First-principles data

crystal, space group, system, lab value, theory, remark, result
BeZnS₂, "Pmm2, orthorhombic", -, -, DFT-HSE06, -, calculated band gap 3.9 eV
RhLi₆H₈, "Fm3̄m, cubic", -, -, r2SCAN with the coupling to phonons, -, Sommerfeld coefficient γ in r2SCAN 4.13 mJ/(mol K²)
VHfO₃, "R3̄, rhombohedral", -, -, r2SCAN+U, -, density 7.78 g/cm³; energy above competing phases 61 meV/atom
tetragonal strontium titanate, -, (010)-oriented surface, "SrTiO3 (cubic perovskite, Pm-3m): ionisation energy 7.5 eV ((001) face, photoelectron spectroscopy)", r2SCAN+rVV10, -, ionization energy 6.6 eV
V5C4, I4/m, -, -, DFT-PBEsol, -, net magnetic moment 0.0 μB/atom
Be₇Zn₂HgTe₁₀, "P4̄m2, tetragonal", (100)-oriented surface, -, r2SCAN+rVV10, -, surface energy 0.5 J/m2
magnesium cobalt sulfide, "Fd3̄m, cubic", -, -, DFT-r2SCAN, -, density 3.87 g/cm³; energy above competing phases 71 meV/atom; cohesive energy 4.06 eV/atom
BeSnP2, I-42d, (211) surface, -, DFT-r2SCAN, may be polar, surface energy 1.1 J/m2
BaNaP, "P6̄2m, hexagonal", -, -, r2SCAN+rVV10, -, density 3.77 g/cm³; energy above competing phases -75 meV/atom; cohesive energy 3.29 eV/atom
ErZr3Ru4, Im-3m, -, -, r2SCAN+U, -, bulk modulus 175 GPa
Re₂W₄C₅, "R3m, rhombohedral", -, -, DFT-r2SCAN, -, "spin polarisation of the current, negative for the minority spin 0.00 %; lowest plasma frequency of any direction 3.18 eV; highest plasma frequency of any direction 3.59 eV; resistivity times mean free path 18.3 10⁻¹⁶ Ω m²; resistivity times mean free path, along the best axis 17.1 10⁻¹⁶ Ω m²; resistivity times mean free path, along the worst axis 21.4 10⁻¹⁶ Ω m²"
TaHf₅C₆, "C2/m, monoclinic", -, -, DFT-r2SCAN, -, product of λ and the phonons' mean square energy in r2SCAN 838 meV²; logarithmic mean energy of the phonons that couple 35.3 meV
Cd₃Ag, "P6̄m2, hexagonal", -, -, DFT-r2SCAN, -, density 9.21 g/cm³; energy above competing phases 20 meV/atom; cohesive energy 1.55 eV/atom; states at Fermi level 0.27 per eV per atom
VGaInO₄, "R3m, rhombohedral", -, -, DFT-r2SCAN, -, width of the clear window above the lowest plasmon 0.61 eV; width of the hyperbolic range of photon energy 0.00 eV; chroma C* 47; lightness L* 59; redness a* -2; yellowness b* 47
Zn₃AuPt₂TiHf₂, "Cmcm, orthorhombic", (130)-oriented surface, -, DFT-PBEsol, -, work function 4.3 eV
GaSe₂, "P2₁/c, monoclinic", -, -, DFT-HSE06, -, calculated least direct gap 1.17 eV; calculated band gap with spin-orbit coupling 1.17 eV
GaTlCs₆Sb₄, "P1̄, triclinic", (101)-oriented surface, -, DFT-r2SCAN, -, ionization energy 2.5 eV
AlNb₆Ta, "R3̄m, rhombohedral", (134̄1)-oriented surface, -, DFT-r2SCAN, -, surface energy 2.5 J/m2
wurtzite LiF, P63mc, -, LiF (Fm-3m): formation enthalpy -144.7 kcal/mol (298 K), r2SCANh, -, formation energy -3.2 eV/atom
Hf₄Sc₂C₇, "I4/mmm, tetragonal", -, -, DFT-r2SCAN, -, logarithmic mean energy of the phonons that couple 39.6 meV; London penetration depth without defects in r2SCAN 78 nm; coherence length without defects in r2SCAN 1137 nm; product of λ and the phonons' mean square energy in r2SCAN 1076 meV²
Nb₂MgCu₄Te₈, "I4̄m2, tetragonal", temperature: 300, -, "derived from AMSET without the carriers' screening of phonons (r2SCAN's bands fitted to HSE06's, with spin-orbit coupling), and from the phonons' Boltzmann equation (r2SCAN)", -, peak figure of merit with holes at 600 K for the lattice scaled from 300 K 0.72
β-KSiH3, Pnma, -, -, Boltzmann equation in r2SCAN, -, "mean width of the phonons, as a share of their frequency, at 300 K by the Boltzmann equation in r2SCAN 8.65 %"
SnGe₂O₆, "P4₂/mnm, tetragonal", "temperature: 300, grain: 20", -, DFT-r2SCAN, -, lattice thermal conductivity in its best direction at 300 K by the Boltzmann equation in r2SCAN 28.01 W/(m K); mean lattice thermal conductivity with one isotope of each element at 300 K by the Boltzmann equation in r2SCAN 25.61 W/(m K); share of the heat-carrying phonons' scattering that is by four-phonon collisions at 300 K by the Boltzmann equation in r2SCAN 2.3 %; free path beyond which half of the heat is carried at 300 K by the Boltzmann equation in r2SCAN 64.3 nm; lattice thermal conductivity along a at 300 K by the Boltzmann equation in r2SCAN 22.69 W/(m K); lattice thermal conductivity along b at 300 K by the Boltzmann equation in r2SCAN 22.69 W/(m K)
CdSr₄Si₇, "Fmm2, orthorhombic", -, -, DFT-r2SCAN, -, density 3.84 g/cm³; energy above competing phases 32 meV/atom; cohesive energy 3.81 eV/atom; states at Fermi level 0.35 per eV per atom
Sn₂₃O₄₄, "P2/m, monoclinic", -, -, G0W0 with the Wannier-Mott model (from r2SCAN), "estimated for the indirect exciton, with the direct one at 3.06 eV, and with the binding by the Wannier-Mott model", calculated optical gap by G0W0 and the Bethe-Salpeter equation 1.68 eV
Ga19P7Se13, Cm, -, -, r2SCAN+rVV10, -, shear modulus 26 GPa; Young's modulus 65 GPa
WV₂Se₃S₃, "P6₃cm, hexagonal", -, -, r2SCAN+rVV10, -, density 5.97 g/cm³; energy above competing phases 72 meV/atom; cohesive energy 4.80 eV/atom
In₄Te₂S, "Pnnm, orthorhombic", "temperature: 600, bands: hse06", -, "Boltzmann transport at a constant relaxation time (r2SCAN's bands fitted to HSE06's, with spin-orbit coupling)", -, Seebeck coefficient without doping at 600 K -163 μV/K
FeNi₂S₃, "P6̄2m, hexagonal", -, -, DFT-r2SCAN, -, shear modulus 40 GPa; Young's modulus 107 GPa
PtMgSrO₄, "Pnma, orthorhombic", -, -, DFT-r2SCAN, -, density 7.25 g/cm³; energy above competing phases 87 meV/atom; cohesive energy 4.93 eV/atom
AlLiAs₂, "P4̄2₁m, tetragonal", -, -, r2SCANh, -, calculated least direct gap 2.19 eV; density 3.36 g/cm³
Hf₂KCs₃O₆, "P2₁/m, monoclinic", "temperature: 300, mass of: K, mass: 133.0", -, "Boltzmann equation in the hybrid HSE06, with K's mass set to 133", -, "mean lattice thermal conductivity at 300 K by the Boltzmann equation in HSE06, with one element's mass changed 0.82 W/(m K); lattice thermal conductivity in its best direction at 300 K by the Boltzmann equation in HSE06, with one element's mass changed 1.51 W/(m K); lattice thermal conductivity in its worst direction at 300 K by the Boltzmann equation in HSE06, with one element's mass changed 0.42 W/(m K); ratio of the best direction's lattice thermal conductivity to the worst's at 300 K by the Boltzmann equation in HSE06, with one element's mass changed 3.60; mean lattice thermal conductivity with one isotope of each element at 300 K by the Boltzmann equation in HSE06, with one element's mass changed 0.82 W/(m K); mean width of the phonons, as a share of their frequency, at 300 K by the Boltzmann equation in HSE06, with one element's mass changed 7.20 %"